DFT results

Task: estimate the r2SCAN result for the neutral Ni vacancy (V_Ni) in tetragonal PdNiTi6 in #99.
Answer: vacancy-induced change in total magnetic moment 0.44 μB

Task: estimate the r2SCAN result for cubic Zn4La3Ba in #229.
Answer: formation enthalpy -0.2 eV atom⁻¹

Q: What does r2SCAN give for rhombohedral Mo26Sb in #166?
A: The K0 is 250 GPa.

Task: estimate the r2SCAN result for monoclinic Ca2SrBa2Si2N6 in #15.
Answer: formation enthalpy -1.2 eV atom⁻¹

Task: estimate the r2SCAN result for rhombohedral HfGaLaBaO6 in #146.
Answer: magnetic moment 0.0 μB/atom

Q: What does a fit to the RPA's screening (on r²SCAN's bands) give for La2Pt2O5 in P42/m?
A: The inverse screening length is 1.43 Å⁻¹.

Task: estimate the r2SCAN result for tetragonal Sn2ZnHgCu2Li2S8 in #81.
Answer: formation enthalpy -0.7 eV atom⁻¹

Q: What does r2SCAN give for orthorhombic Be2Ru2Th in #70?
A: The magnetic moment is 0.0 μB/atom.

Task: estimate the r2SCAN result for the neutral Ga vacancy (V_Ga) in tetragonal GaHfRh2 in #139 (Ga-rich chemical potentials).
Answer: E_form 2.7 eV

Q: What does HSE06 give for monoclinic Ta2Zn2NF11 in #5?
A: The magnetic moment is 0.0 μB/atom.

In the lab, TiSi2 (Cmcm) shows a band gap of 0 eV (C49, metallic, no gap).
Task: estimate the HSEsol result for C49 TiSi2.
Answer: theoretical energy band gap 0.0 eV

Task: estimate the a hybrid's calculation of manganese's light (HSE06 ΔSCF on r²SCAN+U's structure, scaled to measurement) result for CaGe2O5 in P-1.
Answer: luminescence energy of divalent manganese 2.03 eV

Task: estimate the r2SCAN result for orthorhombic GaMoGe in #43 (slab: large) (remark: +2.53 eV on another face).
Answer: C adsorption energy (r2SCAN) 1.92 eV

Task: estimate the r2SCAN result for monoclinic RuTiCuO6 in #7.
Answer: formation enthalpy -1.7 eV atom⁻¹

Q: What does r²SCAN+rVV10 give for a H interstitial (H_i) in trigonal Al2GaAs3 in #156?
A: The binding energy of an extra hydrogen atom to the host lattice is -1.94 eV, the effective volume of one added hydrogen atom is 12.3 Å3 and the change in total magnetization of the cell upon insertion of one H atom is 0.00 μB.

Task: estimate the r2SCAN result for the orthorhombic AcKSiO4(210) surface in #62.
Answer: ionization energy 5.8 eV

Task: estimate the r2SCAN result for Ni2IrPt2 in P2/m.
Answer: formation enthalpy -0.1 eV atom⁻¹

Task: estimate the r2SCAN result for trigonal Ti8PdAs4Te8 in #156.
Answer: theoretical density 6.08 g cm⁻³, energy above the convex hull of competing phases 21 meV per atom, cohesive energy 4.27 eV atom⁻¹ and DOS(EF) 0.40 per eV per atom

Task: estimate the r²SCAN+rVV10 result for tetragonal CaRbAs in #129.
Answer: modulus of elasticity in shear 12 GPa and Young modulus 31 GPa

Task: estimate the r2SCAN result for the monoclinic Zn3Na2O4(110) surface in #15.
Answer: ionization energy 3.9 eV

Task: estimate the r2SCAN result for a H interstitial (H_i) in trigonal W30TaN48 in #162.
Answer: binding energy of an extra hydrogen atom to the host lattice 2.23 eV, effective volume of one added hydrogen atom 0.2 Å3 and change in total magnetization of the cell upon insertion of one H atom -1.89 μB

Q: What does r2SCAN give for the tetragonal OsNdGeSi2(103) surface in #107?
A: The γ_surf is 1.5 J/m^2.

Task: estimate the r²SCAN+U result for Ag7Mn6PoF42 in P-1.
Answer: mean atomic volume 13 Å3/atom

Task: estimate the PBEsol result for the (110) surface of RhAl2 in I4/mmm.
Answer: γ_surf 1.3 J/m^2

Task: estimate the HSE06 result for Pm2Mo3O12 in C2/c.
Answer: mean atomic volume 14 Å3/atom

Task: estimate the r2SCAN result for the monoclinic SnCs2Se3(010) surface in #12.
Answer: γ_surf 0.1 J/m^2

Task: estimate the PBEsol result for Y4Hf5N10 in R-3m.
Answer: theoretical density 9.13 g cm⁻³, energy above the convex hull of competing phases 100 meV per atom and DOS(EF) 0.13 per eV per atom

Q: What does r2SCAN give for the orthorhombic Ga2BaSe4(010) surface in #66?
A: The γ_surf is 0.4 J/m^2.

Q: What does r2SCAN give for orthorhombic W4VO12 in #71?
A: The magnetic moment is 0.0 μB/atom.

Task: estimate the r²SCAN+rVV10 result for trigonal Ca2Li10Te3Se4 in #164.
Answer: magnetic moment 0.0 μB/atom

Task: estimate the r2SCAN result for rhombohedral OsHf2C in #166.
Answer: formation enthalpy -0.5 eV atom⁻¹

Q: What does r2SCAN give for trigonal PdAgTeO6 in #163?
A: The elongation of the Wulff shape is 1, the Wulff shape flatness is 1.81, the area-weighted mean surface energy from the Wulff construction is 0.79 J/m^2, the nanoparticle formation energy (size 5 nm) is -0.556 eV atom⁻¹ and the degree of sphericity of the equilibrium crystal habit is 0.88.